Simulation summary

* cubic tantalum(IV) carbide: r²SCAN (remark: not checked against measurements; the phonons aren't converged) electron-phonon coupling constant λ 1.04, transport electron-phonon coupling constant λ_tr 1.47, logarithmic average phonon energy ω_log 18.2 meV; vs lab value: electron–phonon coupling constant = 0.65 (rock salt, powder, by McMillan's formula, specific heat and Tc with McMillan formula)